DFT results

ordered Zn₀.₅Hg₀.₅S₀.₅Se₀.₅ (R3m), under biaxial strain of +1% in the (0001) plane by GGA-PBEsol => lattice constant a 4.110 Å, lattice constant c 19.80 Å, density 6.483 g/cm³, mean distance to the nearest neighbour 2.411 Å, shortest distance from Hg to its first shell of neighbours 2.544 Å, longest distance from Hg to its first shell of neighbours 2.639 Å
VMoS2Te2 (P3m1) by r2SCAN+rVV10 => density of states within about 0.2 eV of the Fermi level 0.155 states/eV per atom, spin polarisation near the Fermi level -45.30 %, largest spin moment on one atom 0.938 μB
Co₃FeMnNi₃ (P4̄m2) by GGA-PBEsol => lattice constant a 3.510 Å, lattice constant c 6.883 Å, density 9.077 g/cm³, mean distance to the nearest neighbour 2.445 Å, shortest distance from Fe to its first shell of neighbours 2.431 Å, longest distance from Fe to its first shell of neighbours 2.482 Å
rock-salt lithium chloride (Fm3̄m) by GGA-PBE => Poisson's ratio (Hill average) 0.237, longitudinal speed of sound in a polycrystal 5.344 km/s, transverse speed of sound in a polycrystal 3.136 km/s, elastic Debye temperature 401.9 K; vs experimental value: Poisson's ratio 0.245 (298 K), longitudinal speed of sound 5.26 km/s (298 K), transverse speed of sound 3.052 km/s (rock salt, 295 K, Hill average of measured single-crystal constants, ultrasonic pulse), Debye temperature 422 K (calorimetric, limit T to 0 K)
ordered Ba₀.₅Sr₀.₅Zr₀.₅Ti₀.₅O₃ (Pmmm), under 2 GPa by GGA-PBE => longest distance from Ti to its first shell of neighbours 2.051 Å, change in volume -1.231 %
ordered MgS₀.₂₅Se₀.₇₅ (Cm), ordered Cm structure with 46% unlike-atom pairs by GGA-PBEsol => volume 25.2 Å³ per atom
SnGe3S2Se2 (Pm), -2.4% uniaxial strain along [010] by PBEsol0 => calculated band gap 1.83 eV
cubic SrZrO3 (Pm-3m) by vdW-DF-C09 => formation energy -3.60 eV per atom; vs experimental value: SrZrO3 (Pnma): formation enthalpy -1767.3 kJ/mol (298 K)
GeSi2C2Sn (P3m1) by rev-vdW-DF2 => formation energy 0.07 eV per atom
AgCuO (Cmme), +2.4% axial strain in the [001] direction by GGA-PBE (remark: doubtful) => mean transverse strain -0.893 %
ordered CdS₀.₇₅Se₀.₂₅ (Pmm2), under biaxial strain of +1.6% in the (001) plane by Stillinger-Weber (force field) => lowest optical phonon at the zone centre (negative if imaginary) 86.04 cm⁻¹
digallium pentatelluride (I4/m) by HSE06@PBE => calculated smallest direct gap 1.577 eV; vs experimental value: Ga2Te5 (I4/m): smallest direct gap 1.36 eV (film, optical absorption corrected for scattering)
potassium plumbate (Cmcm) by r²SCAN => formation energy -1.36 eV per atom
Mo4S4SeTe3 (Pm) by r2SCAN+D3(BJ) => hole mass (harmonic mean over directions) 1.178 m_e
AlCl3, sheet by r²SCAN => electron affinity 1.93 eV
Si₂Sn (I4̄m2), fixed GeSi₂ cell by GGA-PBEsol => bulk modulus 134 GPa
ordered Si₀.₅Sn₀.₅ (R3̄m) by GGA-PBEsol => density of states within about 0.2 eV of the Fermi level 0.235 states/eV per atom, mean Fermi velocity 4.621 10⁵ m/s
BInSc₃ (Pm3̄m), fixed Sc₃InN cell by PET-OMat-S (machine-learned potential) => shear modulus (Hill average) 61.66 GPa, Young's modulus (Hill average) 157.9 GPa, elastic constant C11 222.8 GPa, elastic constant C12 68.78 GPa, elastic constant C44 53.13 GPa, Poisson's ratio (Hill average) 0.281
FH₂La (P6/mmm) by PW91 => elastic constant C33 223.6 GPa, elastic constant C44 4.73 GPa
A15 CoV₃, +1.6% biaxial strain in (001), no Poisson relaxation by MEAM (force field) => energy relative to the unstrained cell 7.123 meV/atom, mean in-plane stress, positive in tension 5.325 GPa
Hf2Ti2VN5 (R-3m), -4.5% uniaxial strain along [11-20] by LAK => volume 10.2 Å³ per atom
Zn2SSe (P-4m2) by PBEsol+D3(BJ) => volume 20.1 Å³ per atom
GeHf₂O₈Zr (P2/m) by HSE => calculated smallest direct gap 4.325 eV
A-gadolinium oxide by PBEsol+U => magnetic moment 2.80 μB per atom
Mn2HfTiO6 (R3), +0.5% biaxial strain in the (0001) plane by DFT-LDA => volume 10.6 Å³ per atom
ordered W₀.₅Mo₀.₅S₀.₅Te₁.₅ (Pmc2₁), +3% biaxial strain in (001), no Poisson relaxation by rev-vdW-DF2 => mean distance to the nearest neighbour 2.596 Å, shortest distance from Te to its first shell of neighbours 2.733 Å, longest distance from Te to its first shell of neighbours 2.769 Å
antifluorite sodium oxide, +1.5% shear, axes [001] and [110] by optB88-vdW => electron effective mass 0.33 electron masses
ordered HfSe₁.₇₅Te₀.₂₅ (Pm) by PBE+D3(BJ) => shortest distance from Se to its first shell of neighbours 2.643 Å, longest distance from Se to its first shell of neighbours 2.673 Å
AlGaNSb (R3m) by PBE+D3 => formation energy 0.01 eV per atom
palladium ditelluride, ultrathin sheet by GGA-PBEsol => mean in-plane Young's modulus of the sheet 36.82 N/m
ordered In₀.₇₅Ga₀.₂₅Se (P3m1), under biaxial strain of -2% in the (0001) plane by PBE+D3(BJ) => lattice constant a 3.883 Å, lattice constant c 16.79 Å, density 5.529 g/cm³, mean distance to the nearest neighbour 2.599 Å, shortest distance from In to its first shell of neighbours 2.622 Å, longest distance from In to its first shell of neighbours 2.784 Å
ordered LiTa₀.₅Nb₀.₅O₃ (R3̄), +1% axial strain in the [11̄00] direction by PW91 => volume 11.0 Å³ per atom